{"formula": "w-AlN", "case": "+1% biaxial strain in the (0001) plane", "xc": "LAK", "orientationally averaged effective hole mass (harmonic average) [m0]": 0.698, "E_strained − E_unstrained [meV per atom]": 2.962, "avg. in-plane stress (+ = tension) [GPa]": 4.822}
{"formula": "ZrSiC2", "sg": "#156", "xc": "PET-OMAD-S (machine-learned potential)", "formation energy [eV per atom]": 0.01}
{"formula": "SnPd2Lu", "sg": "#225", "xc": "DFT-LDA", "density of states N(E) averaged over approximately EF ± 0.2 eV [states/eV per atom]": 0.433, "average vF [10⁵ m/s]": 5.665}
{"formula": "TaHfN2", "sg": "#187", "xc": "GGA-PBEsol", "density of states N(E) averaged over approximately EF ± 0.2 eV [states/eV per atom]": 0.320, "orientationally averaged unscreened plasma frequency [eV]": 4.531, "Drude ħω_p (ab-plane component) [eV]": 3.688, "c-axis unscreened plasma energy [eV]": 5.864, "orientation-averaged ρλ product [10⁻¹⁶ Ω m²]": 13.01, "in-plane ρ0 × λ (⊥ c) [10⁻¹⁶ Ω m²]": 19.20}
{"formula": "CuLi3", "sg": "#221", "xc": "GGA-PBE", "wavenumber of the lowest-lying optical phonon at the Brillouin zone centre (negative if imaginary) [1/cm]": 184.3}
{"formula": "GaAl2P3", "sg": "P3m1", "xc": "DFT-LDA", "calculated minimum direct band gap [eV]": 2.030}
{"formula": "B3 AlP", "case": "+1.6% biaxial strain in the (110) plane, other dimensions held", "xc": "GFN1-xTB (tight binding)", "E_strained − E_unstrained [meV per atom]": 5.319, "avg. in-plane stress (+ = tension) [GPa]": 2.412}
{"formula": "white tin (Sn)", "case": "at 6 GPa", "xc": "GGA-PBEsol", "V/N [A^3/atom]": 24.6, "lab value": "Sn (I41/amd) at ambient pressure: volume = 27.05 Å³/atom (diffraction)"}
{"formula": "InRhLi2", "sg": "#216", "xc": "DFT-LDA", "density of states N(E) averaged over approximately EF ± 0.2 eV [states/eV per atom]": 0.344, "average vF [10⁵ m/s]": 7.741}
{"formula": "3C-SiC", "xc": "GGA-PBEsol", "elastic stiffness constant C44 [GPa]": 243.6, "Poisson's ratio (Hill)": 0.171, "empirical-model Hv [GPa]": 28.26, "longitudinal sound speed in the polycrystalline material [km/s]": 12.10, "polycrystalline transverse sound velocity [km/s]": 7.623, "elastic Debye temperature θD [K]": 1147, "lab value": "C44 = 236 GPa, Poisson's ratio = 0.16 (β, cubic, polycrystal, CVD material), Vickers hardness = 2500 kgf/mm² (β, pressureless-sintered dense commercial ceramic), longitudinal speed of sound = 11.2 km/s (cubic), Debye temperature = 1200 K (3C, quoted as acoustic-phonon Debye temperature, approximate); SiC (phase not stated): transverse speed of sound = 7.2 km/s (ceramic, armour-grade tile, density 3.155 g/cm3, ultrasonic)"}
{"formula": "hcp Sc", "xc": "PET-MAD-S 1.6 (machine-learned potential)", "Voigt–Reuss–Hill shear modulus [GPa]": 34.81, "polycrystalline Young's modulus (Hill) [GPa]": 84.09, "elastic stiffness constant C11 [GPa]": 97.11, "elastic stiffness constant C12 [GPa]": 26.80, "elastic stiffness constant C13 [GPa]": 24.16, "elastic stiffness constant C33 [GPa]": 88.17, "lab value": "shear modulus = 29.1 GPa (α, close-packed hexagonal, 300 K), Young's modulus = 75.5 GPa (hcp, polycrystal, 296 K), C11 = 99.3 GPa (295 K, measured values compiled by Hearmon), C12 = 45.7 GPa (hcp, single crystal, 298 K), C13 = 29.4 GPa (α, close-packed hexagonal, single crystal, 300 K), C33 = 107 GPa (hexagonal, single crystal, 298 K)"}
{"formula": "NaH", "sg": "Fm-3m", "xc": "GGA-PBEsol", "V/N [A^3/atom]": 13.7, "lab value": "volume = 14.53 Å³/atom (diffraction)"}
{"formula": "MAX-phase Ti2CGe", "case": "+3% biaxial strain in the (0001) plane", "xc": "GGA-PBE", "density of states N(E) averaged over approximately EF ± 0.2 eV [states/eV per atom]": 0.419}
{"formula": "BaGaGeH", "sg": "P3m1", "xc": "r2SCAN0", "remark": "doubtful", "calculated Eg [eV]": 1.59}
{"formula": "ordered PdGe0.5Si0.5", "sg": "#123", "xc": "LDA (VWN)", "density of states N(E) averaged over approximately EF ± 0.2 eV [states/eV per atom]": 0.482, "average vF [10⁵ m/s]": 6.630}
{"formula": "TaHfC2", "sg": "#164", "xc": "GGA-PBE", "density of states N(E) averaged over approximately EF ± 0.2 eV [states/eV per atom]": 0.285, "average vF [10⁵ m/s]": 6.159}
{"formula": "Al2InN3", "sg": "#119", "case": "-3% biaxial strain in the (001) plane", "xc": "optB88-vdW", "E_strained − E_unstrained [meV per atom]": 16.38, "avg. in-plane stress (+ = tension) [GPa]": -7.391}
{"formula": "ZnGeN2", "sg": "#166", "xc": "GGA-PBEsol", "remark": "without LO-TO splitting", "highest Γ-point phonon frequency [1/cm]": 629, "lab value": "ZnGeN2 (Pna21): highest zone-centre phonon = 785.9 cm⁻¹ (single crystal, polarized micro-Raman)"}
{"formula": "KO3Br", "sg": "#160", "xc": "GGA-PBEsol", "wavenumber of the lowest-lying optical phonon at the Brillouin zone centre (negative if imaginary) [1/cm]": 99.35}
{"formula": "GaB2P3", "sg": "#156", "xc": "PET-OMAD-S (machine-learned potential)", "remark": "without LO-TO splitting", "highest Γ-point phonon frequency [1/cm]": 746}
{"formula": "Ca3Sb2", "sg": "#164", "xc": "LDA (VWN)", "calculated minimum direct band gap [eV]": 0.904}
{"formula": "δ-WC", "xc": "r2SCAN meta-GGA", "(ρλ)_c [10⁻¹⁶ Ω m²]": 32.02}
{"formula": "rock-salt CsF", "xc": "GGA-PBEsol", "remark": "without LO-TO splitting", "highest Γ-point phonon frequency [1/cm]": 119, "lab value": "CsF (Fm-3m): highest zone-centre phonon = 127 cm⁻¹ (film, far-infrared transmission)"}
{"formula": "rock-salt LiBr", "sg": "#225", "xc": "r2SCAN meta-GGA", "V/N [A^3/atom]": 20.8, "lab value": "volume = 20.81 Å³/atom (diffraction)"}
{"formula": "Hf2CB", "sg": "#166", "xc": "optB88-vdW", "V/N [A^3/atom]": 13.3}
{"formula": "ordered PbTe0.25Se0.75", "sg": "#221", "xc": "GGA-PBEsol", "polycrystalline transverse sound velocity [km/s]": 1.851, "elastic Debye temperature θD [K]": 198.0}
{"formula": "Ti", "sg": "P6/mmm", "xc": "r2SCAN meta-GGA", "density of states N(E) averaged over approximately EF ± 0.2 eV [states/eV per atom]": 0.793, "average vF [10⁵ m/s]": 2.218, "orientationally averaged unscreened plasma frequency [eV]": 2.727, "Drude ħω_p (ab-plane component) [eV]": 2.692, "c-axis unscreened plasma energy [eV]": 2.797, "orientation-averaged ρλ product [10⁻¹⁶ Ω m²]": 19.42, "lab value": "Ti (P63/mmc): plasma energy = 2.52 eV (Drude fit by eye to infrared optical constants)"}
{"formula": "CuRuTi2", "sg": "#123", "xc": "DFT-LDA", "density of states N(E) averaged over approximately EF ± 0.2 eV [states/eV per atom]": 0.950, "average vF [10⁵ m/s]": 2.645}
{"formula": "RuMoWTa", "sg": "#216", "xc": "GGA-PBEsol", "formation energy [eV per atom]": -0.09}
{"formula": "Al3P2Sb", "sg": "#119", "xc": "GGA-PBEsol", "unit cell dimension a [Å]": 4.034, "lattice parameter c [Å]": 17.05, "volumetric mass density [g/cc]": 3.169, "mean nearest-neighbour distance [Å]": 2.436, "shortest bond length from Sb to its first coordination sphere [Å]": 2.605, "maximum distance from Sb to its first-shell neighbors [Å]": 2.605}
{"formula": "WSiAs", "sg": "#129", "xc": "GGA-PBEsol", "formation energy [eV per atom]": -0.14}
{"formula": "B2 Mo0.5W0.5", "xc": "DFT-LDA", "density of states N(E) averaged over approximately EF ± 0.4 eV [states/eV per atom]": 0.544, "mixing energy relative to Mo and W in the Im-3m structure [meV per atom]": -10.45}